DFT results

| formula | symmetry | system | method | volume [A^3/atom] | expt. |
|---|---|---|---|---|---|
| InScN2 | R3m | - | rev-vdW-DF2 | 15.3 | - |
| TiP | Fm-3m | initially C2/m | LDA | 14.6 | - |
| Cu2AuIn2 | P3m1 | - | PET-OMat-S (machine-learned potential) | 18.5 | - |
| Sn2SeTe3 | P-6m2 | - | rev-vdW-DF2 | 29.8 | - |
| InGaAsP | Pmm2 | - | MACE-MPA-0 (machine-learned potential) | 25.1 | - |
| BaSr2Sn3O9 | P4/mmm | +2.4% strain applied along the [110] axis | rigid-ion Morse (force field) | 13.8 | - |
| cubic CsPbCl3 | - | - | PW91 | 37.5 | volume = 35.22 Å³/atom (diffraction) |
| GaBBi2 | P3m1 | +1.6% biaxial strain parallel to (0001) | GGA-PBE | 27.6 | - |
| ZrSe2 | P42/nmc | - | GFN1-xTB (tight binding) | 23.9 | - |
| NbSi7C8 | P3m1 | - | GGA-PBE | 11.0 | - |
| CuPdAgIn | F-43m | - | GGA-PBEsol | 15.7 | - |
| Pt2Ni2SiGe3 | Pm | +1% biaxial strain parallel to (001) | MACE-MPA-0 (machine-learned potential) | 15.0 | - |
| LaLuAl2O6 | P-3m1 | +2.25% biaxial strain parallel to (11-20) | GGA-PBE | 13.0 | - |
| W2PdNi | Pmmm | - | GGA-PBEsol | 14.0 | - |
| Hf2Nb2TiC5 | I4mm | at 2 GPa | SCAN | 11.3 | - |
| GaAl3S6 | R3 | - | PET-OMat-S (machine-learned potential) | 17.8 | - |